crystal & space group & system & functional & remark & result & experiment \\
\hline
Mn2CoNi & Pmmm, no. 47 & (010) plane strained biaxially by +1.2% & DFT-PBE & - & highest spin magnetic moment among all atomic sites 2.648 μB; E(ε) − E(0) 1.158 meV/atom; average of the two in-plane principal stresses (tension taken as positive) 2.260 GPa & - \\
CaMnBO4 & Ccc2, no. 37 & - & DFT-r2SCAN & - & highest spin magnetic moment among all atomic sites 3.700 μB & - \\
LaMnBiO & P4/nmm & at 4 GPa & DFT-PBEsol & - & highest spin magnetic moment among all atomic sites 3.460 μB & - \\
HfVO4 & Cmmm & - & DFT-r2SCAN & - & highest spin magnetic moment among all atomic sites 1.031 μB & - \\
Cs2FeGaS4 & C2, no. 5 & (001) plane strained biaxially by -3% & DFT (LDA) & - & highest spin magnetic moment among all atomic sites 3.278 μB; E(ε) − E(0) 7.237 meV/atom; average of the two in-plane principal stresses (tension taken as positive) -1.426 GPa & - \\
KNaNiF4 & Fmm2 & - & PW91 & - & highest spin magnetic moment among all atomic sites 1.583 μB & - \\
MnFeGa4O8 & F-43m, no. 216 & uniaxially strained by -3.6% along [110] & DFT-PBEsol & not the ground state & highest spin magnetic moment among all atomic sites 4.357 μB; E(ε) − E(0) 8.703 meV/atom; σ_uniaxial (tensile > 0) -7.201 GPa & - \\
SrBi2Fe2O7 & R32, no. 155 & - & DFT-r2SCAN & - & highest spin magnetic moment among all atomic sites 3.930 μB & - \\
CsZnVO4 & Pna21 & - & DFT-r2SCAN & - & highest spin magnetic moment among all atomic sites 0.000 μB & - \\
Ba2V3O9 & P2_1, no. 4 & - & PBE+U & - & highest spin magnetic moment among all atomic sites 1.020 μB & - \\
3R-CuCrO2 & - & - & WC & not the ground state & highest spin magnetic moment among all atomic sites 2.701 μB & ordered moment = 2.8 μB (single crystal, for Cr, 5 K, neutron diffraction) \\
Cr2O3 & R-3c & at 10 GPa & DFT-PBE & - & highest spin magnetic moment among all atomic sites 2.565 μB & Cr2O3 (corundum, R-3c) at ambient pressure: ordered moment = 2.8 μB (for Cr, neutron diffraction) \\
BaSrCoO3 & C2/c, no. 15 & - & DFT-r2SCAN & - & highest spin magnetic moment among all atomic sites 2.480 μB & - \\
CdMn2O3 & C2/m, no. 12 & ferromagnetic (010) planes stacked antiferromagnetically & rSCAN & - & highest spin magnetic moment among all atomic sites 4.525 μB & - \\
GdYH2O4 & Pm, no. 6 & - & DFT-PBEsol & - & highest spin magnetic moment among all atomic sites 6.782 μB & - \\
Mg2Mn2B & Cmcm, no. 63 & - & DFT-PBE & - & highest spin magnetic moment among all atomic sites 2.780 μB & - \\
MgMn2O4 & I4_1/a, no. 88 & - & DFT-r2SCAN & not the ground state & highest spin magnetic moment among all atomic sites 3.728 μB & - \\
Ca4In2Mn2O11 & P4/mmm, no. 123 & - & HSEsol & not the ground state & highest spin magnetic moment among all atomic sites 2.480 μB & - \\
TiCoGe & P-62m, no. 189 & (0001) plane strained biaxially by -1.5% & DFT-PBE & - & highest spin magnetic moment among all atomic sites 0.106 μB; E(ε) − E(0) 4.716 meV/atom; average of the two in-plane principal stresses (tension taken as positive) -3.662 GPa & - \\
Sr3InFeO6 & R-3c, no. 167 & - & PBE+U & - & highest spin magnetic moment among all atomic sites 4.250 μB & - \\
Sr3V2IrO9 & C2/c, no. 15 & - & DFT-r2SCAN & - & highest spin magnetic moment among all atomic sites 0.790 μB & - \\
VBr3 & - & isolated sheet, ε_biax = +1% in plane & DFT-PBEsol & - & highest spin magnetic moment among all atomic sites 1.841 μB & - \\
FeNiO2 & C2/m, no. 12 & - & revPBE & - & highest spin magnetic moment among all atomic sites 3.518 μB & - \\
YVF7 & P2_1/m, no. 11 & - & PBE+U & - & highest spin magnetic moment among all atomic sites 0.990 μB & - \\
Li3V3ZnO8 & C2/m & - & DFT-r2SCAN & - & highest spin magnetic moment among all atomic sites 1.380 μB & - \\
MnGaSe2I & P2/m, no. 10 & - & DFT-r2SCAN & - & highest spin magnetic moment among all atomic sites 4.368 μB & - \\
In2V2O3S3 & C2 & spins ferromagnetic & DFT-HSE06 & - & highest spin magnetic moment among all atomic sites 1.463 μB & - \\
Heusler MnPd2Sb & Fm-3m & - & DFT-PBEsol & - & highest spin magnetic moment among all atomic sites 3.905 μB & ordered moment = 4.4 μB (for Mn, magnetic and neutron diffraction study) \\
Pb2TiMnO6 & P4/mmm & - & DFT-HSE06 & - & highest spin magnetic moment among all atomic sites 2.857 μB & - \\
Mo3CrN4 & C2/m, no. 12 & at 10 gigapascals & DFT-r2SCAN & doubtful & highest spin magnetic moment among all atomic sites 2.044 μB & - \\
Mn5FeSn2 & Amm2, no. 38 & at 15 gigapascals & DFT-r2SCAN & - & highest spin magnetic moment among all atomic sites 1.980 μB & - \\
SrGd2AlP3 & Cmce, no. 64 & - & PBE+U & - & highest spin magnetic moment among all atomic sites 6.970 μB & - \\